DFT results

When AgNiMg₂ (space group No. 123) is calculated with WC, the near-Fermi-level density of states (DOS, window half-width ≈ 0.2 eV) is 0.460 states/eV per atom and the mean magnitude of the group velocity on the Fermi surface is 6.372 10⁵ m/s.

When Rh2Sb (space group Fm-3m) is calculated with PBEsol, the near-Fermi-level density of states (DOS, window half-width ≈ 0.2 eV) is 0.406 states/eV per atom, the mean magnitude of the group velocity on the Fermi surface is 7.243 10⁵ m/s, the Hill-averaged shear modulus G_H is 57.10 GPa, the E_VRH is 155.1 GPa, the C11 is 268.2 GPa and the C12 is 139.2 GPa.

We ran LAK on SnCuZr₂ (space group No. 123) and found that its mean atomic volume is 20.7 Å³/atom.

We ran r²SCAN on AlMgZr₈ (space group No. 83) and found that its near-Fermi-level density of states (DOS, window half-width ≈ 0.2 eV) is 0.953 states/eV per atom.

When ZrTiGe (space group No. 129) is calculated with HSE06, the near-Fermi-level density of states (DOS, window half-width ≈ 0.4 eV) is 0.657 states/eV per atom and the maximum zone-centre vibrational frequency of the computational cell is 280.5 1/cm.

When GaLuAg₂Se₄ (space group No. 82) is calculated with r²SCAN, the m_e* is 0.22 m₀.

When TiPtSi (space group F-43m) is calculated with PBEsol, the mean atomic volume is 16.6 Å³/atom.

We ran PET-OMAD-S (machine-learned potential) on CsCdP (space group P63/mmc) and found that its frequency of the lowest Γ-point optical mode (negative values denote imaginary frequencies) is 41.01 1/cm.

We ran r2SCANh on Al₂GaN₃ (space group No. 139) (under 20 GPa pressure) and found that its computed E_g^dir is 5.746 eV. When Al2GaN3 (alloy, P63mc) is measured, the band gap is 4.87 eV (film, optical transmittance and reflectance).

We ran rVV10 on TaAs2 (space group P6222) (at 10 GPa) and found that its mean atomic volume is 16.6 Å³/atom.

When Mg₂OS (space group No. 59) is calculated with DD-PBE0, the computed band gap is 4.87 eV.

When HgRh₂Nb (space group No. 139) ((001) biaxial strain, ε = -2%) is calculated with r²SCAN, the computed band gap is 0.00 eV.

We ran PBEsol on disilver selenide (space group No. 63) (remark: without LO-TO splitting) and found that its highest optical phonon frequency at Γ is 153 1/cm.

We ran r2SCAN+SOC on GaIn₂NSb₂ (space group No. 156) ((112̄0) biaxial strain, ε = -1.5%) and found that its near-Fermi-level density of states (DOS, window half-width ≈ 0.2 eV) is 0.151 states/eV per atom, its ΔE vs. the undeformed cell is 3.788 meV per atom and its direction-averaged in-plane stress σ_ip (positive for tension) is -1.631 GPa.

We ran PET-MAD-S 1.6+D3(BJ) (machine-learned potential) on Cs4SiGeS6 (space group Cm) (at 8 GPa) and found that its mean atomic volume is 25.8 Å³/atom.

When MgNaRbO₂ (space group No. 15) is calculated with PBEsol (remark: without LO-TO splitting), the highest optical phonon frequency at Γ is 556 1/cm.

When CaSrCs₂Cl₆ (space group No. 225) is calculated with PET-MAD-S 1.6+D3(BJ) (machine-learned potential), the E_f is -2.70 eV/atom.

When GaTaO4 (space group F-43m) is calculated with MACE-MPA-0+D3(BJ) (machine-learned potential), the E_f is -2.45 eV/atom.

When Sn₂Ge₅Si (space group No. 156) (ε_[0001] = +1.5%, uniaxial) is calculated with PBEsol, the frequency of the lowest Γ-point optical mode (negative values denote imaginary frequencies) is 40.66 1/cm.

When BaTiNb2O8 (space group P-3m1) (+3% uniaxial strain along [11-20]) is calculated with PBEsol, the ΔE vs. the undeformed cell is 3.885 meV per atom and the uniaxial stress (tension positive) is 2.554 GPa.

When Nb (space group Fddd) (+1.5% biaxial strain in the (010) plane) is calculated with optB88-vdW, the mean atomic volume is 18.6 Å³/atom. As measured, unstrained Nb (Im-3m) has a volume of 18.07 Å³/atom (diffraction).

We ran LDA on Zn₃Pt (space group No. 139) and found that its mean atomic volume is 13.1 Å³/atom.

We ran TASK on SeO2 (space group P42/mbc) (+0.75% shear strain between [110] and [001]) and found that its computed band gap is 4.54 eV.

We ran PBEsol on MgLa₂Ca (space group No. 123) and found that its orientationally averaged ρλ figure of merit is 21.71 10⁻¹⁶ Ω m², its basal-plane ρλ is 20.34 10⁻¹⁶ Ω m², its ρλ product along [001] is 25.09 10⁻¹⁶ Ω m², its ν_H is 0.268, its longitudinal wave speed c_L in a polycrystal is 3.347 km/s and its polycrystalline shear wave velocity is 1.883 km/s.

When Be₂TeS (space group No. 10) is calculated with LDA (remark: doubtful: it includes the strain energy of another functional's geometry), the BeTe–BeS mixing energy (R3̄m endmembers as reference) is 34.72 meV per atom.

When BiSbTe₅ (space group No. 8) (ε_[010] = -3%, uniaxial) is calculated with evGW0@r2SCAN, the computed E_g^dir is 1.113 eV.

We ran PET-OMAD-S (machine-learned potential) on Zn₃V₂Nb (space group No. 12) (remark: without LO-TO splitting) and found that its highest optical phonon frequency at Γ is 273 1/cm.

When AgAu₄Ni (space group No. 123) (applied [100]–[001] shear of +3%) is calculated with r²SCAN, the frequency of the lowest Γ-point optical mode (negative values denote imaginary frequencies) is 44.14 1/cm.

We ran r²SCAN on PtK₂As₂ (space group No. 63) (fixed K₂PtP₂ cell) and found that its frequency of the lowest Γ-point optical mode (negative values denote imaginary frequencies) is 25.09 1/cm.

We ran PBEsol on Fe₂TlNaO₄ (space group No. 5) (remark: doubtful) and found that its hole effective mass (harmonic mean over directions) is 2.357 m₀.

We ran r²SCAN on Ni₄Pt₂FeMn (space group No. 21) and found that its mean atomic volume is 12.4 Å³/atom.

When Al2B4N5Sb (space group R3) is calculated with PET-OMAD-S (machine-learned potential), the Hill-averaged shear modulus G_H is 113.9 GPa, the E_VRH is 282.5 GPa, the C11 is 439.6 GPa, the C12 is 133.3 GPa, the C13 is 75.65 GPa and the C33 is 257.6 GPa.